DFT results

Q: What does HSE give for a SnCaO3(1 1 0) slab (No. 74) (terminated by half a plane of CaO over O, from the bulk band edges)?
A: The IP is 7.48 eV.
In the lab, SnCaO3 (Pnma) shows an ionisation energy of 8.207 eV (film, 17 nm, in situ UPS).

Task: estimate the r²SCAN result for an InPd5Se(1 0 1) slab (No. 123) (terminated by half a plane of Pd over Pd and Pd).
Answer: surface formation energy 1.09 J/m2

Task: estimate the r²SCAN result for a Cr4InAuS8(3 1 1) slab (No. 216) (terminated by half a plane of S over S, S and In).
Answer: work function Φ 4.90 eV

Q: What does r2SCAN+rVV10 give for a C40H26K2O8(1 0 0) slab (No. 15) (terminated by half a plane of KH over O)?
A: The occupied surface-state energy referenced to the valence band top is 0.17 eV, the E_CBM − ESS (lowest unoccupied surface state) is 0.15 eV and the mean of the two principal surface stresses (tension positive) is -0.4 N/m.

Task: estimate the r²SCAN result for a BaSrO4(0 1 0) slab (No. 12) (terminated by BaSrO4 over BaSrO4, from the bulk band edges).
Answer: IP 3.77 eV

Task: estimate the r²SCAN result for BaBi2Nb2O9 (I4/mmm).
Answer: hull distance 21 meV/atom, energy of cohesion 5.67 eV per atom, calculated density 7.67 g/cc and E_form (SOC) -2.383 eV per atom

Task: estimate the r2SCAN with HSE06 band edges result for a sodium self-interstitial (Na_i) in ZnNaP (No. 129).
Answer: (1+/0) CTL above the VBM 1.75 eV and donor ionization energy (1+/0) 0.02 eV

Task: estimate the r²SCAN result for a PtCa3Si3(0 0 1) slab (No. 12) (terminated by CaSi over CaSi, CaSi and CaSi).
Answer: work function Φ 3.23 eV

Task: estimate the r²SCAN result for a TaH(1 1 1) slab (No. 66) (terminated by H over 2 Ta).
Answer: surface formation energy 1.62 J/m2

Task: estimate the r²SCAN result for the (100) surface of SrMgSbF (P4/nmm) (ending in SrMgSbF over SrMgSbF, from the bulk band edges).
Answer: electron affinity (EA) 2.40 eV

Task: estimate the r²SCAN result for a Ni4La3Si4(0 1 0) slab (No. 71) (terminated by Ni4La3Si4 over Ni4La3Si4).
Answer: surface formation energy 1.40 J/m2

Q: What does r2SCAN+U give for a TiFe2O5(0 0 1) slab (No. 63) (terminated by Fe over O)?
A: The shift of the outer Fe atoms toward the vacuum, relative to the slab midplane is -0.32 Å.